Computed values

- alpha-PbO2-type SnO2 in Pbcn, [001] axis strained uniaxially by -2.4%: HSEsol calculated smallest direct gap 3.165 eV, median energy of the optical transitions 11.02 eV; vs expt.: SnO2 (Pbcn): band gap 3.74 eV (film, optical transmission)
- In2Al3AsSb4 in Cm: PET-OMat-S+D3(BJ) (machine-learned potential) bulk modulus 51 GPa
- Al4N2PAs in Cm, lattice fixed to that of Ga4N2PAs: WC calculated band gap 0.00 eV
- MgGaBSe2STe in P1: PET-MAD-S 1.6 (machine-learned potential) shear modulus (Hill average) 21.05 GPa, Young's modulus (Hill average) 54.57 GPa, Poisson's ratio (Hill average) 0.296, longitudinal speed of sound in a polycrystal 4.177 km/s, transverse speed of sound in a polycrystal 2.248 km/s, elastic Debye temperature 258.8 K
- TaWN2 in P-6m2, (0001) biaxial strain, ε = -3.6%: LDA density of states within about 0.2 eV of the Fermi level 0.354 states/eV per atom, mean Fermi velocity 6.465 10⁵ m/s, energy relative to the unstrained cell 73.22 meV/atom, mean in-plane stress, positive in tension -33.43 GPa
- La2Pt2SiGe3 in Amm2, +3% uniaxial deformation along [001], cell otherwise fixed: PET-OMat-S (machine-learned potential) energy relative to the unstrained cell 8.006 meV/atom, uniaxial stress, positive in tension 3.954 GPa
- Ti4AgAl5 in P4/mmm, [001] axis strained uniaxially by +2.4%: r2SCAN lattice constant a 2.815 Å, lattice constant c 20.46 Å, density 4.448 g/cm³, mean distance to the nearest neighbour 2.815 Å, shortest distance from Ag to its first shell of neighbours 2.815 Å, longest distance from Ag to its first shell of neighbours 2.870 Å
- Mo3RuCN in Imm2, +1% uniaxial strain along [100], other dimensions held: PBEsol (remark: doubtful: the average over energy may be far from the value at the Fermi level itself, and can even change the other way) density of states within about 0.2 eV of the Fermi level 0.666 states/eV per atom
- PbZn4S3Se2 in Imm2: PET-OMat-S (machine-learned potential) formation energy -0.65 eV/atom
- Ta6W5Nb in Immm, (001) biaxial strain, ε = -1.5%: r2SCAN (remark: doubtful) energy relative to the unstrained cell 8.745 meV/atom
- LaIrBiO6 in P-31c, lattice fixed to that of LaIrSbO6: r2SCAN net magnetic moment 0.11 μB/atom
- Ba2AuN in R-3m: MACE-MPA-0 (machine-learned potential) (remark: without LO-TO splitting) highest zone-center phonon frequency 276 cm-1
- WB2 in P6/mmm, lattice fixed to that of MnB2: PBEsol density of states within about 0.4 eV of the Fermi level 0.346 states/eV per atom
- AgNiI4 in C2, shear strain of +4.5% between the [010] and [100] directions: LDA calculated band gap 0.00 eV
- Zr2Nb2Ge3 in C2/m, (001) biaxial strain, ε = +1.5%: HSE06 density of states within about 0.2 eV of the Fermi level 0.333 states/eV per atom, energy relative to the unstrained cell 6.284 meV/atom, mean in-plane stress, positive in tension 3.590 GPa
- Fe3Pt2Pd3 in P-4m2: SevenNet-l3i5 (machine-learned potential) (remark: without LO-TO splitting) highest zone-center phonon frequency 213 cm-1
- Sr2CaGa2As4 in C2/m, (001) biaxial strain, ε = -2.4%: HSE06 calculated smallest direct gap 0.458 eV
- Y6AsS4 in Cmcm, lattice fixed to that of Sc6AsS4: r2SCAN density of states within about 0.4 eV of the Fermi level 0.471 states/eV per atom
- Pb2Sn2S3Te in Pmm2, [100] axis strained uniaxially by -2.4%: r2SCAN energy relative to the unstrained cell 2.925 meV/atom, uniaxial stress, positive in tension -1.360 GPa
- C3H9ClSi in P21/m, shear strain of +1.8% between the [001] and [010] directions: M08-SO calculated smallest direct gap 9.113 eV
- UCo2Ge2 in I4/mmm, (001) biaxial strain, ε = +0.8%: SevenNet-l3i5 (machine-learned potential) energy relative to the unstrained cell 0.903 meV/atom, mean in-plane stress, positive in tension 1.155 GPa
- Na4Y2ScInS8 in C2/m: Hartree-Fock median energy of the optical transitions 13.80 eV
- Pt6ZnSb in P4/mmm, +2.4% biaxial strain in the (001) plane: PET-OMat-S (machine-learned potential) energy relative to the unstrained cell 9.149 meV/atom, mean in-plane stress, positive in tension 3.539 GPa
- Hf2CrIr2CuGa2 in P-4m2: r2SCAN (remark: doubtful: it includes the strain energy of another functional's geometry) formation energy -0.60 eV/atom
- Co3Si in Pm-3m: r2SCAN formation energy -0.15 eV/atom
- HfZr2Pt2NiAl3 in Ima2: OFR2 density of states within about 0.4 eV of the Fermi level 0.421 states/eV per atom
- In3PAs2 in Immm: MACE-MPA-0 (machine-learned potential) shear modulus (Hill average) 29.51 GPa, Young's modulus (Hill average) 77.36 GPa, Poisson's ratio (Hill average) 0.311, longitudinal speed of sound in a polycrystal 4.087 km/s, transverse speed of sound in a polycrystal 2.141 km/s, elastic Debye temperature 252.2 K
- RaAgSF in P4/nmm, [001] axis strained uniaxially by +1.5%: r2SCAN hole mass (harmonic mean over directions) 0.823 m_e, energy relative to the unstrained cell 0.519 meV/atom, uniaxial stress, positive in tension 0.600 GPa
- BeZn2Se2Te in P3m1: PBEsol mean electron effective mass 0.12 m_e
- Y2S3 in P21/m: PBEsol mean distance from the Y site to its 6 nearest neighbours 2.741 Å
- CuZr2Sb3 in P-4m2: PET-OMAD-S (machine-learned potential) elastic constant C44 33.40 GPa, Poisson's ratio (Hill average) 0.304, longitudinal speed of sound in a polycrystal 4.362 km/s, transverse speed of sound in a polycrystal 2.317 km/s, elastic Debye temperature 277.6 K
- W3Ru2Ni in P4/mmm: MS-B86bl formation energy 0.08 eV/atom